DFT results

Within r²SCAN+rVV10, SnZr3Se2Te6 [P2/m] is found to have a density of states N(E) averaged over approximately EF ± 0.4 eV of 0.335 states/eV per atom.
Within PBEsol, TiCoNi4Al8 [P2/m] is found to have a formation energy from the elements of -0.54 eV/atom.
Within r2SCAN, AuAlSnSe4 [P1] (remark: doubtful: it includes the strain energy of another functional's geometry) is found to have an E − E(I-4 ordering) of 48.40 meV/atom.
Within PET-OMat-S (machine-learned potential), ZrNb2Ti3Ge2Si [Amm2] (-2.4% biaxial strain in the (010) plane) is found to have a cell volume per atom of 16.4 Å3/atom.
Within HSE06, K2HgTiSe4 [I-42m] is found to have a computed smallest direct gap of 2.833 eV, a polycrystalline shear modulus in the Voigt-Reuss-Hill approximation of 12.57 GPa, an E_VRH of 31.91 GPa, an elastic constant C11 of 38.60 GPa, an elastic constant C12 of 13.71 GPa and an elastic constant C13 of 10.37 GPa.
Within r2SCAN, Ti3TaP4 [C2] (P = 4 GPa) is found to have a maximum distance from P to its first-shell neighbors of 2.536 Å and a relative change in volume ΔV/V0 of -2.372 %.
Within HSE06, NaUO3 [Pm-3m] is found to have an electron effective mass m* of 1.27 m₀.
Ti2NbCo6Ni3 [R3m] (+1% biaxial strain in the (11-20) plane) was studied in PBEsol, where its cell volume per atom equals 11.4 Å3/atom.
double perovskite Sr2AlTaO6 [Fm-3m] was studied in TPSSh, where its computed smallest direct gap equals 4.589 eV and its median optical transition energy equals 10.37 eV.
Within AM05, BiRh3Mn2 [P-3m1] is found to have a computed band-gap energy of 0.00 eV.
PdFr2H4 [I4/mmm] was studied in M06-SX, where its computed smallest direct gap equals 3.584 eV.
Within rev-vdW-DF2, GeSc4STe6 [P-3m1] (remark: doubtful: the gap is so narrow that the bands may be crossed or inverted) is found to have a computed smallest direct gap of 0.693 eV.
Ga2ZnTi [P4/mmm] was studied in TM, where its density of states N(E) averaged over approximately EF ± 0.2 eV equals 0.272 states/eV per atom and its average Fermi velocity equals 6.911 10⁵ m/s.
Within MACE-MPA-0 (machine-learned potential), LaAuTe2 [Pnnm] (remark: doubtful: it relaxed to a cell whose proportions differ from the given one's by over 8%) is found to have a formation energy from the elements of -1.02 eV/atom.
Within LDA, CuPd2Sn [P4/mmm] is found to have a density of states N(E) averaged over approximately EF ± 0.2 eV of 0.368 states/eV per atom, an average Fermi velocity of 7.269 10⁵ m/s, a polycrystalline shear modulus in the Voigt-Reuss-Hill approximation of 56.85 GPa, an E_VRH of 154.6 GPa, an elastic constant C11 of 234.3 GPa and an elastic constant C12 of 150.8 GPa.
HgGeTe [Pmn21] was studied in PET-OMAD-S (machine-learned potential), where its cell volume per atom equals 28.0 Å3/atom.
Ba2ZrPdO6 [Fm-3m] was studied in LDA, where its formation energy from the elements equals -2.75 eV/atom.
Within rev-vdW-DF2, PF3 [P63] (P = 3 GPa) is found to have an a-axis length of 5.355 Å, a lattice parameter c of 4.506 Å, a crystallographic density Dx of 2.610 g/cc, an average nearest-neighbor distance of 1.610 Å, a shortest P nearest-neighbour distance of 1.610 Å and a maximum distance from P to its first-shell neighbors of 1.610 Å.
Ag3Ni2F7 [I4/mmm] (at 16 GPa) was studied in PBEsol, where its optical reflectance for 589 nm light equals 12.89 %, its optical constant n at 589 nm equals 2.089, its optical constant k at λ = 589 nm equals 0.224, its optical constant n at 193 nm equals 1.762 and its optical constant k at λ = 193 nm equals 0.526.
Within PET-MAD-S 1.6 (machine-learned potential), CuNa4Br5 [R3m] is found to have a formation energy from the elements of -1.50 eV/atom.
When unstrained RuLuBa2O6 (Fm-3m) is measured, the ordered moment is 2.43 μB (powder, for Ru, 5 K, elastic neutron scattering). RuLuBa2O6 [P4/mmm] (lattice fixed to that of Sr2LuRuO6) was studied in r2SCAN, where its density of states N(E) averaged over approximately EF ± 0.2 eV equals 0.210 states/eV per atom and its maximum site-projected spin moment equals 1.880 Bohr magnetons.
ordered Ba0.5Sr0.5HfO3 [Fm-3m] was studied in r2SCAN, where its electron effective mass m* equals 0.49 m₀.
Zn2PtCe [Cmcm] was studied in PBEsol, where its cell volume per atom equals 18.2 Å3/atom.
CuCoBa2N2 [Pmmm] was studied in BLYP, where its density of states N(E) averaged over approximately EF ± 0.4 eV equals 0.605 states/eV per atom and its maximum site-projected spin moment equals 1.013 Bohr magnetons.